Calculated properties

Compound, Symmetry, System, Functional, Remark, Total magnetic moment per atom [μ_B/atom], experimental value
Ti₂VIr₂CoAl₂, I222, -, DFT (r2SCAN), -, 0.50, -
C₄H₁₀Br₂CuN₁₀, P1̄, pressurized to 4 GPa, rVV10, -, 0.04, -
La2Ni3MnPb4, P-4m2, -, DFT-LDA, not the ground state, 0.35, -
MoFe7, P-6m2, -, PBEsol+SOC, -, 0.11, -
RhCu, Pm3̄m, -, DFT (PBEsol), -, 0.44, -
CdMnSSe, Pmm2, ferromagnetic (010) planes stacked antiferromagnetically, SCAN+rVV10, -, 0.00, -
Mn₅ZnGa₄, P4/mmm, "(001) biaxial strain, ε = +2.4%", SOGGA11, -, 1.17, -
FeCoPd₆, P4/mmm, "(001) biaxial strain, ε = -1.5%", DFT (PBEsol), -, 0.88, -
NbCo₂, P6₃/mmc, "(101̄0) biaxial strain, ε = -4.5%", DFT (r2SCAN), -, 1.11, -
Ti₅Al₄, P6₃/mcm, using the Zr₅Al₄ cell parameters, hybrid DFT (HSE06), doubtful, 0.41, -
Mg₂TiPN₄, Fmm2, -, DFT (PBEsol), -, 0.00, -
TaTi₂O₆, P3̄1m, "P3̄1m site ordering, fraction of unlike pairs = 67%", hybrid DFT (HSE06), -, 0.11, -
ZrVS2Se2, P-6m2, -, rVV10, -, 0.18, -
FeCoRuGe, P3m1, P3m1 order with 33% unlike pairs, DFT-LDA, -, 1.10, "FeCoRuGe (F-43m): saturation moment per atom 1.25 μB (5 K, isothermal magnetisation)"
ZrRuCo₄, F4̄3m, "(001) biaxial strain, ε = -1%", DFT (r2SCAN), -, 1.23, -
Cr3Zn3O8, R-3m, on the lattice of Mo3Zn3O8, hybrid DFT (HSE06), -, 0.57, -